Computed values

* Ba3N (P63/mcm), La substitutional on Ba, 1/18 substitution: BLYP substitution energy -0.48 eV
* Li2ClI (R-3m), (11-20) surface, 10.0 Å film: HSE06 ionization energy 6.46 eV
* Mo2SSe2Te (P3m1), Sb substitutional on Te, +1.5% biaxial strain in the (0001) plane, 1/4 doping: PBE+D3(BJ) lattice constant a 3.348 Å, lattice constant c 12.61 Å, mean distance from the doped site to its 3 nearest neighbours 2.779 Å, change in volume per atom -0.745 %
* BaSrSi4 (100) surface (I-4m2), film 9.0 angstroms in thickness: PBEsol surface energy 0.83 J/m²
* WMoO6 (Pmc21), two-dimensional structure, layer number N = 1: HSE06@PBE (remark: doubtful) electron affinity 6.47 eV
* delta-WN: r2SCAN volume 10.2 Å³ per atom; vs experiment: volume = 10.23 Å³/atom (diffraction)
* Cd6SnSb (P4/mmm): PBE+SOC density of states within about 0.4 eV of the Fermi level 0.415 states/eV per atom
* α-Al2S3: r2SCAN calculated widest gap near the Fermi level 3.561 eV, calculated gap between filled and empty levels 3.561 eV; vs experiment: band gap = 4.1 eV
* Sn3SbAs2 (Immm): LDA (remark: doubtful: it includes the strain energy of another functional's geometry) energy of mixing from SnAs and SnSb in the Fm-3m structure 19.27 meV/atom
* GaZnInO4 (R3m), N substitutional on O (next to 1 Ga and 3 In), 1/16 substitution: LDA net spin moment of the cell 1 μB, largest spin moment on one atom 0.550 μB
* NiSb2 (Pnnm), (010) surface, 9.4 Å film: PBEsol surface energy 0.95 J/m²
* Cs2LiGaHF5 (Cm): PBEsol mean electronic relative permittivity 2.416, long-wavelength refractive index (mean over directions) 1.554
* Sn3SSe5 (R3), two-dimensional structure, layer number N = 1: r2SCAN calculated band gap 1.15 eV; vs experiment: bulk Sn3SSe5 (alloy, P-3m1): optical gap = 1.41 eV (300 K, piezoreflectance)
* GeBiSbSe4 (R3m), two-dimensional structure, layer number N = 1: r2SCAN+rVV10 (remark: doubtful: it includes the strain energy of another functional's geometry) formation energy -0.24 eV per atom
* Zr2S2SeTe (Pm), two-dimensional structure, 2L: WC (remark: doubtful) density of states within about 0.2 eV of the Fermi level 0.140 states/eV per atom
* VNbO4 (I41md), W substitutional on Nb, W doping level: 16.7%: HSE06 net spin moment of the cell 13 μB, largest spin moment on one atom 1.644 μB
* InGa3TeSe3 (P3m1): PBE+D3(BJ) lattice constant a 3.910 Å, lattice constant c 16.29 Å
* PtS2 (P-3m1): SCAN calculated band gap 0.16 eV; vs experiment: band gap = 0.7 eV (powder, quoted from Hulliger)
* GaAlP2 (R3m), (11-20) surface, 7.8 Å film: RPBE electron affinity 3.97 eV
* MoSi4C5 (P3m1): PET-MAD-S 1.6 (machine-learned potential) shear modulus (Hill average) 124.8 GPa, Young's modulus (Hill average) 311.6 GPa, elastic constant C11 398.4 GPa, elastic constant C12 108.5 GPa, elastic constant C13 94.45 GPa, elastic constant C33 464.8 GPa
* Ba4HfZrPb2O12 (I4/mmm): MACE-MPA-0 (machine-learned potential) (remark: doubtful: the cell and its end members may not have kept one structure) energy of mixing from Ba2ZrPbO6 and Ba2HfPbO6 in the P4/mmm structure -0.019 meV/atom
* TaPbSe2 (11-20) surface (P-6m2), film 8.5 angstroms in thickness: PBEsol calculated band gap 0.00 eV; vs experiment: bulk TaPbSe2 (P-6m2): band gap = 0 eV (a metal, no gap)
* InBiPCl (R3m): SevenNet-l3i5+D3(BJ) (machine-learned potential) elastic constant C44 14.02 GPa, Poisson's ratio (Hill average) 0.384
* zinc-blende AlAs (F-43m): HSE06 calculated band gap 2.12 eV; vs experiment: band gap = 2.16 eV (cubic, indirect)
* NiTi2 (Fm-3m), (111) surface, 10.1 Å film: MACE-MPA-0 (machine-learned potential) surface energy 1.40 J/m²
* LaCo2B2 (I4/mmm), (100) surface, 5.3 Å film: vdW-DF2 work function 3.62 eV
* CsLi2Cl3 (Cmcm), Mn substituting for Li, 1 in 8: PBEsol net spin moment of the cell 4 μB, largest spin moment on one atom 3.599 μB
* SiC7 (P-43m), Ge substitutional on C (next to 3 C and 1 Si), 1/28 substitution: AM05 calculated widest gap near the Fermi level 1.700 eV, calculated gap between filled and empty levels 1.700 eV
* Li2CaSiO4 (I-42m): PBEsol volume 10.2 Å³ per atom; vs experiment: volume = 10.33 Å³/atom (diffraction)
* CoNi4Al5 (110) surface (P4/mmm), film 4.0 angstroms in thickness: r2SCAN density of states within about 0.2 eV of the Fermi level 0.823 states/eV per atom
* GaAl4As5 (Imm2): PBE (remark: doubtful) electron effective mass 0.33 electron masses
* Tl2WCl6 (110) surface (Fm-3m), film 7.1 angstroms in thickness: PET-OMat-S (machine-learned potential) surface energy 0.04 J/m²